First-principles data

crystal  space group  case  experiment  method  remark  result
C-type thulium oxide  -  -  band gap = 5.4 eV (optical edge)  HSE  4f levels left out  calculated Eg 5.63 eV
BaCrF₆  R3̄m  -  -  HSE  -  formation energy from the elements -3.24 eV/atom
Bi4Sb3Te  Pm  -  -  r2SCAN+rVV10  -  average volume per atom 32.5 Å3/atom
Zr₂Ag₂Al(201)  P4/mbm  -  -  r²SCAN  -  E_vac − EF 3.88 eV
BaPbSe₂  C2/c  -  -  r²SCAN  -  average volume per atom 34.2 Å3/atom
CsPrTe₂  R3̄m  -  -  r2SCAN+rVV10  -  mass density 5.24 g cm⁻³; formation energy ΔEcp relative to the most competing phases -104 meV atom⁻¹
Mn₂TaN₃  Cmc2₁  -  -  r²SCAN  -  formation energy from the elements -0.88 eV/atom
Li₂BaSrGa₂N₄(101)  P2₁  slab: large  -  the study of adsorption in HSE06 (starting from r2SCAN's structures)  at this coverage  HSE06 ΔE_ads(H) -0.90 eV
Ba3(O2)4  C2/m  -  -  r²SCAN  -  formation energy from the elements -1.67 eV/atom
NaCu₃Ti₂Ta₂O₁₂  Pn3̄  -  -  r²SCAN  -  bulk modulus B 226 GPa
LiSn₂Te₃(101)  Immm  -  -  r2SCAN+rVV10  -  surface energy γ 0.40 J m⁻²
GeTe₂ (germanium ditelluride)  I4̄2d  -  -  r2SCAN+rVV10  -  bulk modulus B 16 GPa
Ni₁₇Ga₆O₂₆(101)  P1  -  -  r2SCAN+U  may be polar  surface energy γ 1.45 J m⁻²
Sr₃As₂O₆  R3̄c  -  -  r²SCAN  -  mass density 4.81 g cm⁻³; formation energy ΔEcp relative to the most competing phases -21 meV atom⁻¹; atomisation energy per atom 5.02 eV/atom
La4N3F  R-3m  (0001) surface  -  RPBE  -  energy of nitrogen adsorption with the revised Perdew–Burke–Ernzerhof (RPBE) functional -1.52 eV
ScRh₅Al₇(100)  Imm2  -  -  GGA-PBEsol  -  E_vac − EF 4.00 eV
Y₃Bi(CN₂)₆  R3  -  -  HSE  -  calculated Eg 4.34 eV
Li11(PO4)4  P21/m  -  -  r²SCAN  the magnetic order is undecided  net magnetic moment μ 0.03 μ_B/atom
K₄CaSi₂S₆  C2  -  -  HSE  -  net magnetic moment μ 0.00 μ_B/atom
La₄Mg₃MnBi₄  P4̄2m  -  -  r2SCAN+rVV10  -  average volume per atom 28.8 Å3/atom
KIn₃Ta₃WO₁₂  R3̄m  -  -  r²SCAN  -  formation energy from the elements -2.40 eV/atom
Rh3Pt3Sn2Bi4  P-3m1  -  -  r2SCAN+rVV10  -  shear modulus of elasticity 40 GPa; Young's modulus E 109 GPa
Zr₆Pd₁₆Ge₇  Fm3̄m  -  -  r²SCAN  -  net magnetic moment μ 0.00 μ_B/atom
LaFeGe₂O₇  P3₂21  -  -  r2SCAN+U  -  mass density 4.92 g cm⁻³; formation energy ΔEcp relative to the most competing phases 63 meV atom⁻¹